Relaxed structures from a DFT study of Au on Bi's site in Bi2Te3 (R-3m)

They can include metastable forms and reference structures, such as a clean host or a free molecule. Learned potentials proposed many of the starting structures, and made any amorphous part.

A periodic cell (AuBi19Te30), relaxed in r2SCAN+rVV10:
50
Lattice="-10.9873 3.8061 0 -2.1975 6.3435 -10.4599 -2.1975 -8.8809 -10.4599" pbc="T T T"
Te -4.394 -2.522 -20.9
Bi -13.185 -0.023 -18.842
Bi -8.805 0.045 -18.749
Te -11.019 -1.347 -17.101
Te -6.585 -1.304 -17.09
Te -13.246 2.506 -17.107
Te -8.868 2.446 -17.036
Te -8.751 -2.499 -14.273
Te -4.351 -2.494 -14.253
Te -10.96 1.306 -14.298
Te -6.563 1.352 -14.284
Te -13.148 -2.514 -14.233
Te -13.202 5.146 -14.246
Bi -8.824 0.068 -12.634
Bi -10.96 -3.792 -12.485
Bi -6.573 -3.782 -12.516
Bi -13.133 0.011 -12.503
Bi -4.389 0.022 -12.497
Bi -11.006 3.86 -12.488
Bi -6.62 3.867 -12.496
Bi -13.167 7.635 -12.469
Te -13.101 2.609 -10.571
Te -10.935 -1.275 -10.467
Te -8.769 2.534 -10.478
Te -10.957 6.349 -10.454
Te -8.775 -5.076 -10.43
Te -4.415 2.544 -10.447
Te -6.571 6.363 -10.449
Te -4.41 -4.803 -10.268
Te -6.361 -1.424 -10.245
Au -4.454 -2.564 -8.632
Bi -2.216 1.21 -8.458
Bi -11.04 1.278 -8.47
Bi -2.216 -6.345 -8.443
Bi -6.637 1.221 -8.398
Bi -8.766 5.05 -8.385
Bi -4.404 5.047 -8.37
Bi -8.767 -2.603 -8.313
Te -2.549 -3.622 -6.985
Te -4.425 -0.4 -6.932
Te -2.227 3.711 -6.663
Te -11.013 3.759 -6.685
Te -8.87 -0.041 -6.646
Te -6.595 3.733 -6.617
Te -6.54 -1.17 -3.825
Te -2.161 -1.205 -3.778
Te -8.765 2.578 -3.777
Te -4.341 2.565 -3.813
Bi -2.18 1.257 -2.07
Bi -6.563 1.288 -2.045

A periodic cell (AuBi19Te30, atomic moments summing to 1.3 μB), relaxed in r2SCAN+rVV10:
50
Lattice="-10.9873 3.8061 0 -2.1975 6.3435 -10.4599 -2.1975 -8.8809 -10.4599" pbc="T T T"
Bi -13.16 -0.031 -18.85
Bi -8.73 -0.008 -18.896
Te -10.955 -1.291 -17.118
Te -6.59 -1.318 -17.122
Te -13.121 2.483 -17.118
Te -13.153 -2.505 -14.263
Te -8.744 -2.517 -14.258
Te -4.361 -2.492 -14.289
Te -10.958 1.336 -14.287
Te -6.588 1.312 -14.267
Te -13.214 5.169 -14.303
Te -8.84 5.07 -14.229
Bi -13.132 0.033 -12.571
Bi -10.962 -3.799 -12.507
Bi -6.553 -3.787 -12.501
Bi -8.758 -0.021 -12.488
Bi -4.402 0.019 -12.539
Bi -11.054 3.79 -12.522
Bi -6.634 3.803 -12.49
Bi -13.195 7.66 -12.493
Te -6.606 -1.261 -10.555
Te -13.174 -5.071 -10.459
Te -8.767 -5.083 -10.475
Te -10.972 -1.265 -10.464
Te -8.837 2.547 -10.466
Te -4.398 2.527 -10.468
Te -6.58 6.329 -10.459
Te -10.991 6.329 -10.447
Te -4.352 -4.841 -10.28
Te -2.367 -1.363 -10.308
Au -4.358 -2.561 -8.565
Bi -8.706 -2.554 -8.439
Bi -11.016 1.237 -8.381
Bi -6.575 1.21 -8.419
Bi -2.204 1.221 -8.4
Bi -4.369 5.045 -8.403
Bi -8.778 5.054 -8.397
Bi -2.132 -6.352 -8.346
Te -6.331 -3.732 -6.909
Te -4.406 -0.345 -6.883
Te -8.787 -0.064 -6.665
Te -6.589 3.725 -6.665
Te -2.193 -3.864 -6.629
Te -11.005 3.758 -6.648
Te -2.205 3.752 -6.644
Te -2.208 -1.183 -3.77
Te -4.373 2.536 -3.818
Te -8.764 2.571 -3.789
Bi -2.189 1.309 -2.059
Bi -6.591 1.269 -2.032

A periodic cell (AuBi19Te30, charge +2), relaxed in r2SCAN+rVV10:
50
Lattice="-10.9873 3.8061 0 -2.1975 6.3435 -10.4599 -2.1975 -8.8809 -10.4599" pbc="T T T"
Bi -8.769 -0.021 -18.977
Bi -13.137 0.079 -18.841
Te -6.612 -1.273 -17.17
Te -10.954 -1.229 -17.126
Te -13.236 2.582 -17.143
Te -13.152 -2.53 -14.323
Te -8.738 -2.48 -14.262
Te -4.373 -2.487 -14.275
Te -6.574 1.273 -14.263
Te -10.966 1.308 -14.232
Te -8.856 4.985 -14.171
Te -13.128 5.07 -14.209
Bi -13.212 -0.065 -12.567
Bi -8.85 0.044 -12.582
Bi -10.969 -3.805 -12.542
Bi -4.356 0.035 -12.491
Bi -6.534 3.739 -12.482
Bi -13.21 7.582 -12.489
Bi -6.55 -3.605 -12.403
Bi -10.979 3.814 -12.445
Te -4.432 -5.269 -10.689
Te -8.776 -5.068 -10.517
Te -10.984 -1.274 -10.502
Te -6.597 6.31 -10.453
Te -8.718 2.495 -10.352
Te -4.412 2.479 -10.404
Te -11.04 6.313 -10.376
Te -6.355 -1.423 -10.331
Te -2.45 -1.382 -10.22
Au -4.408 -2.562 -8.736
Bi -2.242 -6.324 -8.532
Bi -8.792 -2.521 -8.432
Bi -11.018 1.29 -8.421
Bi -8.815 5.102 -8.396
Bi -4.378 5.108 -8.407
Bi -2.181 1.332 -8.237
Bi -6.606 1.388 -8.171
Te -6.249 -3.595 -7.035
Te -2.584 -3.615 -7.024
Te -8.855 -0.067 -6.617
Te -10.979 3.746 -6.614
Te -6.643 3.863 -6.59
Te -2.152 3.874 -6.642
Te -4.395 0.351 -6.092
Te -4.412 2.291 -4.063
Te -2.142 -1.452 -3.871
Te -8.804 2.528 -3.784
Bi -2.148 1.157 -2.134
Bi -6.659 1.197 -2.038
Te -0.012 0.004 -0.024

A periodic cell (AuBi19Te30, charge -2), relaxed in r2SCAN+rVV10:
50
Lattice="-10.9873 3.8061 0 -2.1975 6.3435 -10.4599 -2.1975 -8.8809 -10.4599" pbc="T T T"
Bi -13.184 -0.01 -18.922
Bi -8.765 0.034 -18.935
Te -11.003 -1.297 -17.18
Te -6.61 -1.29 -17.176
Te -8.875 2.44 -17.175
Te -13.199 2.521 -17.219
Te -13.169 -2.477 -14.304
Te -8.761 -2.476 -14.308
Te -4.364 -2.472 -14.308
Te -6.55 1.315 -14.313
Te -10.994 1.308 -14.249
Te -13.115 5.097 -14.245
Bi -10.978 -3.769 -12.574
Bi -13.159 0.032 -12.552
Bi -6.58 3.857 -12.58
Bi -13.202 7.643 -12.575
Bi -6.559 -3.756 -12.526
Bi -8.705 0.001 -12.507
Bi -4.375 0.014 -12.531
Bi -11.031 3.77 -12.428
Te -8.787 -5.052 -10.521
Te -4.414 -4.979 -10.48
Te -10.982 -1.258 -10.531
Te -6.554 -1.255 -10.525
Te -2.207 -1.263 -10.49
Te -8.757 2.54 -10.482
Te -4.383 2.542 -10.498
Te -6.597 6.333 -10.521
Te -10.976 6.362 -10.498
Bi -2.199 -6.316 -8.468
Bi -8.718 -2.561 -8.478
Bi -8.806 5.056 -8.457
Bi -4.39 5.07 -8.46
Bi -11.014 1.23 -8.44
Bi -6.557 1.211 -8.416
Bi -2.238 1.193 -8.437
Au -4.377 -2.594 -7.129
Te -2.116 -3.918 -6.676
Te -8.787 -0.059 -6.701
Te -11.01 3.742 -6.692
Te -6.601 3.768 -6.713
Te -2.21 3.776 -6.726
Te -4.402 0.016 -6.647
Te -8.767 2.588 -3.86
Te -6.576 -1.217 -3.827
Te -2.179 -1.188 -3.838
Te -4.361 2.618 -3.83
Bi -6.591 1.265 -2.115
Bi -2.195 1.425 -2.007
Te -10.98 3.814 -0.067

A periodic cell (AuBi19Te30, charge -1, atomic moments summing to 0.6 μB), relaxed in r2SCAN+rVV10:
50
Lattice="-10.9873 3.8061 0 -2.1975 6.3435 -10.4599 -2.1975 -8.8809 -10.4599" pbc="T T T"
Bi -8.742 0.037 -18.953
Bi -13.174 -0.016 -18.911
Te -10.982 -1.279 -17.177
Te -6.595 -1.283 -17.181
Te -13.195 2.526 -17.224
Te -13.169 -2.473 -14.313
Te -8.764 -2.476 -14.319
Te -4.364 -2.47 -14.331
Te -10.975 1.318 -14.26
Te -6.556 1.323 -14.323
Te -13.111 5.094 -14.245
Bi -10.982 -3.768 -12.58
Bi -13.149 0.039 -12.581
Bi -6.579 3.852 -12.579
Bi -13.208 7.624 -12.568
Bi -6.561 -3.746 -12.548
Bi -8.701 0.004 -12.521
Bi -4.373 0.011 -12.547
Bi -11.041 3.769 -12.42
Te -8.783 -5.049 -10.519
Te -4.409 -4.977 -10.49
Te -6.546 -1.271 -10.536
Te -2.23 -1.266 -10.484
Te -10.991 -1.241 -10.538
Te -8.748 2.537 -10.472
Te -4.392 2.543 -10.492
Te -6.602 6.348 -10.505
Te -10.992 6.35 -10.48
Bi -2.187 -6.34 -8.497
Bi -8.738 -2.54 -8.511
Bi -11.001 1.251 -8.466
Bi -6.575 1.222 -8.402
Bi -2.249 1.176 -8.417
Bi -8.809 5.067 -8.436
Bi -4.385 5.06 -8.447
Au -4.325 -2.66 -7.121
Te -2.068 -3.916 -6.663
Te -6.69 -3.836 -6.722
Te -8.801 -0.047 -6.707
Te -11.013 3.744 -6.683
Te -6.603 3.761 -6.702
Te -2.208 3.765 -6.718
Te -4.442 -0.034 -6.593
Te -8.782 2.584 -3.852
Te -4.367 2.589 -3.856
Te -6.597 -1.214 -3.803
Te -2.18 -1.188 -3.819
Bi -6.599 1.275 -2.105
Bi -2.192 1.432 -2.004
Te -10.988 3.822 -0.056

A periodic cell (AuBi19Te30, charge +1, atomic moments summing to 0.6 μB), relaxed in r2SCAN+rVV10:
50
Lattice="-10.9873 3.8061 0 -2.1975 6.3435 -10.4599 -2.1975 -8.8809 -10.4599" pbc="T T T"
Bi -8.767 0.031 -18.948
Bi -13.14 0.076 -18.846
Te -6.61 -1.268 -17.168
Te -10.962 -1.238 -17.132
Te -13.22 2.572 -17.14
Te -13.154 -2.515 -14.316
Te -8.744 -2.478 -14.264
Te -4.375 -2.487 -14.277
Te -6.568 1.286 -14.267
Te -10.942 1.31 -14.226
Te -8.875 4.98 -14.154
Te -13.134 5.066 -14.203
Bi -13.189 -0.036 -12.551
Bi -8.8 0.036 -12.554
Bi -10.97 -3.795 -12.547
Bi -4.366 0.03 -12.5
Bi -6.56 3.762 -12.479
Bi -13.215 7.59 -12.491
Bi -6.55 -3.597 -12.392
Bi -11.053 3.768 -12.385
Te -4.421 -5.229 -10.664
Te -8.778 -5.059 -10.514
Te -10.99 -1.268 -10.51
Te -6.593 6.323 -10.468
Te -6.384 -1.414 -10.361
Te -8.717 2.497 -10.366
Te -4.411 2.485 -10.409
Te -11.027 6.322 -10.393
Te -2.398 -1.362 -10.274
Au -4.397 -2.576 -8.674
Bi -2.228 -6.292 -8.499
Bi -8.776 -2.541 -8.433
Bi -11.028 1.278 -8.416
Bi -8.81 5.107 -8.407
Bi -4.38 5.117 -8.428
Bi -2.188 1.307 -8.274
Bi -6.612 1.37 -8.194
Te -2.505 -3.657 -6.968
Te -6.33 -3.641 -6.971
Te -2.161 3.856 -6.669
Te -8.849 -0.067 -6.628
Te -10.977 3.75 -6.625
Te -6.642 3.848 -6.607
Te -4.406 0.297 -6.117
Te -4.403 2.267 -4.107
Te -2.152 -1.422 -3.861
Te -8.809 2.532 -3.793
Bi -6.656 1.178 -2.067
Bi -2.153 1.181 -2.129
Te -0.015 0.009 -0.034

A periodic cell (AuBi19Te30, charge -1, atomic moments summing to 0.6 μB), relaxed in r2SCAN+rVV10:
50
Lattice="-10.9873 3.8061 0 -2.1975 6.3435 -10.4599 -2.1975 -8.8809 -10.4599" pbc="T T T"
Bi -13.174 0.007 -18.861
Bi -8.772 0.081 -18.805
Te -10.998 -1.304 -17.13
Te -6.573 -1.273 -17.118
Te -13.202 2.529 -17.124
Te -8.822 2.491 -17.095
Te -13.137 -2.476 -14.255
Te -8.73 -2.469 -14.269
Te -4.338 -2.462 -14.268
Te -10.924 1.329 -14.281
Te -6.551 1.37 -14.294
Te -13.184 5.169 -14.27
Bi -8.747 0.064 -12.566
Bi -10.951 -3.76 -12.509
Bi -6.546 -3.75 -12.504
Bi -13.117 0.044 -12.513
Bi -4.382 0.051 -12.518
Bi -11.023 3.852 -12.477
Bi -6.621 3.896 -12.516
Bi -13.18 7.669 -12.506
Te -13.169 -5.039 -10.466
Te -8.764 -5.047 -10.456
Te -10.935 -1.243 -10.483
Te -13.134 2.614 -10.542
Te -8.775 2.578 -10.496
Te -4.405 2.574 -10.47
Te -10.962 6.383 -10.477
Te -6.57 6.386 -10.473
Te -4.383 -4.792 -10.303
Te -6.415 -1.341 -10.343
Au -4.457 -2.542 -8.557
Bi -2.232 1.233 -8.453
Bi -11.042 1.285 -8.454
Bi -2.186 -6.294 -8.432
Bi -8.732 -2.567 -8.357
Bi -6.611 1.24 -8.413
Bi -8.773 5.084 -8.413
Bi -4.391 5.082 -8.4
Te -2.441 -3.66 -6.912
Te -4.416 -0.291 -6.909
Te -8.841 -0.021 -6.665
Te -11.013 3.787 -6.693
Te -2.217 3.757 -6.68
Te -6.593 3.775 -6.649
Te -6.552 -1.165 -3.832
Te -2.172 -1.152 -3.792
Te -8.759 2.608 -3.806
Te -4.339 2.598 -3.821
Bi -6.57 1.302 -2.069
Bi -2.174 1.335 -2.057

A periodic cell (AuBi19Te30, charge -1, atomic moments summing to 0.6 μB), relaxed in r2SCAN+rVV10:
50
Lattice="-10.9873 3.8061 0 -2.1975 6.3435 -10.4599 -2.1975 -8.8809 -10.4599" pbc="T T T"
Bi -13.192 -0.009 -18.857
Bi -8.757 0.023 -18.907
Te -10.991 -1.267 -17.126
Te -6.614 -1.289 -17.126
Te -13.149 2.508 -17.138
Te -13.181 -2.481 -14.258
Te -8.775 -2.479 -14.261
Te -4.379 -2.474 -14.286
Te -6.575 1.331 -14.273
Te -13.164 5.127 -14.25
Te -10.984 1.339 -14.247
Te -8.848 5.062 -14.207
Bi -10.982 -3.776 -12.516
Bi -6.573 -3.757 -12.501
Bi -13.151 0.043 -12.545
Bi -8.738 0.007 -12.464
Bi -4.396 0.025 -12.517
Bi -11.054 3.791 -12.454
Bi -6.625 3.82 -12.491
Bi -13.208 7.647 -12.51
Te -2.207 -8.869 -10.471
Te -8.794 -5.071 -10.488
Te -6.607 -1.25 -10.54
Te -10.998 -1.247 -10.485
Te -4.397 2.538 -10.453
Te -6.607 6.344 -10.456
Te -4.4 -4.9 -10.357
Te -8.816 2.553 -10.439
Te -11.006 6.348 -10.437
Te -2.392 -1.366 -10.27
Bi -8.715 -2.537 -8.454
Bi -2.157 -6.312 -8.358
Au -4.24 -2.614 -8.418
Bi -11.03 1.225 -8.356
Bi -6.595 1.229 -8.41
Bi -2.227 1.222 -8.395
Bi -8.804 5.063 -8.386
Bi -4.39 5.073 -8.403
Te -6.356 -3.7 -6.934
Te -4.431 -0.282 -6.849
Te -2.186 -3.872 -6.653
Te -8.793 -0.061 -6.657
Te -6.601 3.748 -6.655
Te -11.022 3.761 -6.631
Te -2.23 3.776 -6.65
Te -2.219 -1.187 -3.779
Te -8.78 2.578 -3.8
Te -4.385 2.55 -3.816
Bi -6.602 1.277 -2.047
Bi -2.2 1.341 -2.023

A periodic cell (AuBi19Te30), relaxed in r2SCAN+rVV10:
50
Lattice="-10.9873 3.8061 0 -2.1975 6.3435 -10.4599 -2.1975 -8.8809 -10.4599" pbc="T T T"
Bi -13.15 0.058 -18.865
Bi -8.777 0.081 -18.854
Te -6.59 -1.278 -17.156
Te -10.993 -1.292 -17.144
Te -13.253 2.547 -17.134
Te -13.133 -2.499 -14.298
Te -10.943 1.312 -14.263
Te -6.553 1.303 -14.287
Te -8.7 -2.493 -14.238
Te -4.378 -2.515 -14.235
Te -8.847 5.014 -14.228
Te -13.159 5.073 -14.198
Bi -8.808 0.073 -12.606
Bi -10.953 -3.777 -12.543
Bi -13.159 -0.015 -12.502
Bi -4.376 0.023 -12.491
Bi -6.59 3.819 -12.5
Bi -13.199 7.61 -12.498
Bi -6.528 -3.596 -12.3
Bi -11.107 3.746 -12.339
Te -4.395 -5.166 -10.598
Te -2.218 -8.841 -10.503
Te -8.767 -5.051 -10.48
Te -10.949 -1.275 -10.494
Te -6.582 6.347 -10.512
Te -2.251 -1.292 -10.427
Te -8.715 2.498 -10.409
Te -4.415 2.512 -10.435
Te -10.99 6.342 -10.447
Te -6.299 -1.449 -10.195
Bi -2.228 -6.262 -8.478
Bi -4.398 5.121 -8.464
Bi -8.775 -2.594 -8.38
Au -4.507 -2.581 -8.424
Bi -11.044 1.279 -8.422
Bi -2.186 1.295 -8.36
Bi -8.799 5.108 -8.443
Bi -6.632 1.348 -8.237
Te -2.515 -3.619 -6.947
Te -6.589 -3.827 -6.693
Te -10.976 3.77 -6.663
Te -2.18 3.822 -6.717
Te -8.857 -0.059 -6.632
Te -6.64 3.846 -6.635
Te -4.392 0.168 -6.272
Te -4.372 2.203 -4.225
Te -2.131 -1.368 -3.845
Te -8.806 2.557 -3.822
Bi -6.62 1.166 -2.177
Bi -2.166 1.217 -2.145

A periodic cell (AuBi19Te30, charge -1, atomic moments summing to 0.7 μB), relaxed in r2SCAN+rVV10:
50
Lattice="-10.9873 3.8061 0 -2.1975 6.3435 -10.4599 -2.1975 -8.8809 -10.4599" pbc="T T T"
Bi -13.187 -0.023 -18.851
Bi -8.788 0.036 -18.799
Te -11.009 -1.332 -17.12
Te -6.589 -1.305 -17.105
Te -13.215 2.499 -17.108
Te -8.829 2.459 -17.101
Te -8.739 -2.496 -14.256
Te -4.347 -2.496 -14.255
Te -10.934 1.299 -14.266
Te -6.561 1.345 -14.285
Te -13.196 5.142 -14.255
Te -13.147 -2.509 -14.245
Bi -10.96 -3.789 -12.501
Bi -6.558 -3.778 -12.486
Bi -13.128 0.011 -12.499
Bi -8.752 0.032 -12.549
Bi -4.393 0.016 -12.504
Bi -11.035 3.822 -12.465
Bi -6.626 3.869 -12.513
Bi -13.191 7.644 -12.495
Te -13.178 -5.067 -10.454
Te -10.948 -1.276 -10.469
Te -8.783 2.549 -10.485
Te -4.416 2.545 -10.46
Te -13.142 2.585 -10.537
Te -10.968 6.36 -10.465
Te -6.575 6.355 -10.464
Te -8.775 -5.075 -10.444
Te -4.396 -4.819 -10.289
Te -6.433 -1.373 -10.332
Au -4.522 -2.602 -8.492
Bi -2.201 -6.324 -8.415
Bi -8.755 -2.597 -8.353
Bi -6.621 1.213 -8.404
Bi -2.245 1.199 -8.447
Bi -11.053 1.252 -8.444
Bi -8.786 5.051 -8.407
Bi -4.397 5.052 -8.393
Te -2.45 -3.693 -6.895
Te -4.43 -0.317 -6.895
Te -8.85 -0.047 -6.655
Te -2.224 3.726 -6.67
Te -11.025 3.756 -6.687
Te -6.601 3.743 -6.643
Te -6.564 -1.192 -3.821
Te -2.177 -1.173 -3.78
Te -8.767 2.581 -3.794
Te -4.343 2.574 -3.809
Bi -6.577 1.274 -2.06
Bi -2.182 1.316 -2.038

A periodic cell (AuBi37Te57), relaxed in r2SCAN+rVV10:
95
Lattice="-4.3949 10.1496 -10.4599 -15.3822 3.8061 0 -4.3949 12.687 10.4599" pbc="T T T"
Bi -17.586 12.673 -8.436
Bi -13.185 12.681 -8.442
Bi -8.803 12.693 -8.439
Te -4.396 7.591 -6.754
Te -15.372 11.399 -6.749
Te -10.976 11.404 -6.747
Te -6.589 11.416 -6.742
Te -17.589 15.216 -6.744
Te -13.212 15.192 -6.718
Te -8.762 15.23 -6.721
Te -13.131 17.818 -3.803
Te -8.76 17.807 -3.764
Te -10.965 6.362 -3.72
Te -6.581 6.365 -3.717
Te -17.573 10.17 -3.736
Te -13.152 10.153 -3.732
Te -8.775 10.164 -3.729
Te -4.392 10.166 -3.735
Te -15.347 13.957 -3.741
Te -10.967 13.977 -3.745
Te -6.576 13.979 -3.745
Te -17.576 17.779 -3.749
Bi -4.37 5.075 -2.052
Bi -15.355 8.893 -2.058
Bi -8.807 12.742 -2.103
Bi -10.986 16.571 -2.063
Bi -17.568 20.324 -2.057
Bi -13.167 20.314 -2.073
Bi -8.766 20.33 -2.051
Bi -13.153 5.091 -2.036
Bi -8.766 5.096 -2.002
Bi -10.953 8.893 -2.004
Bi -6.57 8.905 -2.028
Bi -17.541 12.722 -2.047
Bi -13.152 12.678 -2.011
Bi -19.742 16.511 -2.037
Bi -15.37 16.504 -2.048
Bi -6.585 16.517 -2.046
Te -17.482 15.291 -0.134
Te -15.375 3.827 -0.003
Te -10.979 3.816 0.004
Te -6.577 3.844 0.013
Te -2.194 3.837 -0.006
Te -13.18 7.617 -0.012
Te -8.772 7.62 0.023
Te -15.378 11.416 -0.046
Te -10.948 11.42 -0.004
Te -13.16 15.235 -0.034
Te -8.79 15.212 -0.019
Te -19.785 19.041 -0.03
Te -15.375 19.048 -0.034
Te -10.97 19.043 -0.019
Te -21.976 22.842 -0.014
Te -17.578 22.834 -0.014
Te -13.183 22.846 -0.002
Te -4.406 7.891 0.165
Te -6.365 11.28 0.179
Au -4.439 10.135 1.751
Bi -15.423 13.984 1.943
Bi -17.595 17.727 1.946
Bi -11.004 6.343 2.029
Bi -15.394 6.359 2.03
Bi -17.625 10.164 1.988
Bi -13.194 10.162 1.999
Bi -11.012 13.935 2.016
Bi -6.624 13.917 1.996
Bi -8.796 17.737 2.009
Bi -13.195 17.754 2.002
Bi -19.794 21.545 2.018
Bi -15.398 21.548 2.016
Bi -10.997 21.572 2.017
Bi -6.627 6.41 2.15
Bi -8.762 10.083 2.138
Te -17.916 12.891 3.388
Te -19.788 16.108 3.404
Te -15.397 8.929 3.698
Te -11.038 8.874 3.737
Te -13.235 12.694 3.691
Te -8.791 12.692 3.738
Te -15.391 16.486 3.675
Te -10.997 16.487 3.708
Te -6.574 16.466 3.719
Te -17.592 20.251 3.696
Te -13.184 20.285 3.707
Te -6.66 8.838 3.835
Te -15.398 11.457 6.72
Te -10.984 11.477 6.731
Te -6.569 11.486 6.709
Te -17.563 15.25 6.722
Te -13.176 15.256 6.744
Te -19.768 19.015 6.711
Te -8.79 15.284 6.755
Bi -15.371 13.983 8.428
Bi -6.558 13.972 8.445
Bi -10.991 13.997 8.48

A periodic cell (AuBi37Te57, charge +2), relaxed in r2SCAN+rVV10:
95
Lattice="-4.3949 10.1496 -10.4599 -15.3822 3.8061 0 -4.3949 12.687 10.4599" pbc="T T T"
Bi -13.164 12.696 -8.45
Bi -8.782 12.708 -8.462
Bi -17.599 12.712 -8.448
Te -10.959 11.441 -6.755
Te -6.585 11.433 -6.758
Te -17.576 15.24 -6.756
Te -8.788 15.23 -6.786
Te -13.144 15.257 -6.802
Te -4.397 7.631 -6.733
Te -15.364 11.464 -6.749
Te -10.971 6.333 -3.757
Te -6.587 6.384 -3.758
Te -17.562 10.214 -3.758
Te -13.171 10.197 -3.739
Te -8.767 10.164 -3.733
Te -4.427 10.209 -3.742
Te -15.367 13.987 -3.747
Te -10.924 13.986 -3.722
Te -6.585 13.973 -3.706
Te -13.175 17.726 -3.716
Te -8.778 17.719 -3.67
Te -17.591 17.762 -3.688
Bi -8.748 5.085 -2.069
Bi -4.37 5.075 -2.095
Bi -10.976 8.889 -2.05
Bi -17.627 12.732 -2.089
Bi -13.146 12.735 -2.052
Bi -8.804 12.699 -2.076
Bi -6.572 8.882 -2.01
Bi -19.79 16.523 -2.001
Bi -15.376 16.487 -2.045
Bi -6.563 16.489 -1.956
Bi -17.596 20.291 -1.971
Bi -13.231 20.29 -1.981
Bi -8.761 20.268 -1.995
Bi -15.355 9.104 -1.943
Bi -10.944 16.513 -1.938
Te -4.375 7.465 -0.18
Te -2.177 3.769 -0.083
Te -13.193 7.577 -0.081
Te -15.369 11.399 -0.091
Te -11.003 3.811 -0.048
Te -6.573 3.822 -0.037
Te -8.785 7.613 -0.038
Te -10.972 11.411 -0.022
Te -13.206 15.193 0.02
Te -11.023 19.021 0.022
Te -21.976 22.825 0.029
Te -17.568 22.82 0.033
Te -13.174 22.834 -0.047
Te -8.749 15.17 0.097
Te -19.797 19.011 0.086
Te -15.446 18.983 0.096
Te -6.336 11.293 0.244
Te -17.804 15.133 0.218
Au -4.383 10.134 1.732
Bi -6.581 6.362 1.915
Bi -17.645 10.099 1.919
Bi -15.394 6.346 1.975
Bi -11.005 6.343 1.999
Bi -13.182 10.09 2.01
Bi -8.79 10.173 1.981
Bi -8.835 17.775 2.037
Bi -19.78 21.624 2.028
Bi -15.356 21.576 2.029
Bi -10.97 21.587 2.032
Bi -11.029 13.926 2.06
Bi -15.41 14.045 2.097
Bi -13.171 17.759 2.068
Bi -6.618 14.056 2.225
Bi -17.59 17.898 2.167
Te -6.255 9.095 3.435
Te -17.919 12.843 3.393
Te -15.423 8.89 3.662
Te -10.98 8.854 3.701
Te -13.239 12.613 3.731
Te -13.158 20.29 3.733
Te -8.834 12.639 3.754
Te -15.376 16.495 3.794
Te -10.993 16.46 3.759
Te -6.636 16.606 3.782
Te -17.528 20.403 3.775
Te -19.76 16.897 4.248
Te -19.817 18.682 6.386
Te -8.813 15.094 6.634
Te -6.658 11.26 6.74
Te -17.548 15.097 6.728
Te -13.191 15.207 6.712
Te -15.398 11.39 6.767
Te -11.036 11.369 6.75
Bi -6.669 13.811 8.329
Bi -10.963 13.953 8.366
Bi -17.509 17.649 8.362
Bi -15.324 13.921 8.458
Te -4.394 12.682 10.431

A periodic cell (AuBi37Te57, charge -2), relaxed in r2SCAN+rVV10:
95
Lattice="-4.3949 10.1496 -10.4599 -15.3822 3.8061 0 -4.3949 12.687 10.4599" pbc="T T T"
Bi -17.596 12.68 -8.44
Bi -13.194 12.69 -8.433
Bi -8.805 12.694 -8.44
Te -13.176 15.224 -6.76
Te -4.396 7.598 -6.738
Te -15.383 11.416 -6.736
Te -10.987 11.425 -6.732
Te -6.596 11.416 -6.741
Te -17.581 15.22 -6.742
Te -8.785 15.238 -6.727
Te -10.99 6.353 -3.72
Te -6.581 6.365 -3.703
Te -17.592 10.17 -3.703
Te -13.195 10.17 -3.724
Te -8.781 10.169 -3.715
Te -4.388 10.17 -3.715
Te -15.396 13.979 -3.689
Te -10.975 13.964 -3.718
Te -6.586 13.966 -3.714
Te -13.233 17.743 -3.707
Te -17.571 17.758 -3.681
Te -8.792 17.772 -3.721
Bi -13.184 5.078 -2.025
Bi -8.767 5.087 -2.029
Bi -15.378 8.895 -2.021
Bi -10.971 8.905 -2.033
Bi -6.562 8.915 -1.996
Bi -17.567 12.704 -1.998
Bi -13.145 12.715 -2.029
Bi -19.765 16.495 -1.996
Bi -11.007 16.482 -2.039
Bi -6.593 16.493 -2.019
Bi -17.55 20.296 -1.997
Bi -13.183 20.26 -2.034
Bi -8.8 20.303 -2.027
Bi -4.385 5.211 -1.909
Bi -8.701 12.661 -1.948
Bi -15.458 16.444 -1.889
Te -10.99 3.799 -0.005
Te -6.602 3.798 -0.005
Te -2.199 3.805 0.001
Te -13.186 7.609 -0.011
Te -8.792 7.611 -0.015
Te -4.402 7.683 0.025
Te -15.382 11.423 -0.007
Te -10.983 11.414 -0.008
Te -6.568 11.4 -0.003
Te -17.635 15.191 0.038
Te -13.156 15.216 0.02
Te -8.792 15.231 0.002
Te -19.778 19.032 0.014
Te -15.36 19.04 0.034
Te -10.987 19.026 0.014
Te -21.976 22.836 0.006
Te -17.572 22.83 0.016
Te -13.183 22.837 0.012
Te -8.793 22.831 0.003
Bi -15.395 6.345 2.018
Bi -10.986 6.339 2.019
Bi -6.572 6.395 2.037
Bi -13.185 10.141 2.013
Bi -8.725 10.13 2.038
Bi -17.607 10.202 2.028
Bi -15.448 13.918 2.041
Bi -10.979 13.922 2.034
Bi -6.566 13.887 2.041
Bi -13.21 17.724 2.037
Bi -8.799 17.729 2.028
Bi -11.006 21.549 2.022
Bi -19.786 21.552 2.032
Bi -15.405 21.553 2.041
Bi -17.639 17.692 2.051
Au -4.382 10.107 3.337
Te -15.384 8.878 3.699
Te -10.981 8.878 3.694
Te -13.182 12.669 3.712
Te -8.765 12.651 3.745
Te -15.399 16.458 3.739
Te -10.976 16.459 3.736
Te -6.594 16.46 3.717
Te -17.583 20.278 3.723
Te -13.186 20.275 3.732
Te -6.666 8.817 3.797
Te -17.483 12.614 3.792
Te -19.781 16.541 3.773
Te -10.982 11.413 6.745
Te -6.596 11.428 6.741
Te -17.575 15.22 6.744
Te -13.178 15.221 6.744
Te -19.781 19.049 6.745
Te -15.355 11.403 6.767
Te -8.791 15.274 6.767
Bi -15.364 13.949 8.445
Bi -10.943 13.978 8.433
Bi -6.613 13.985 8.432
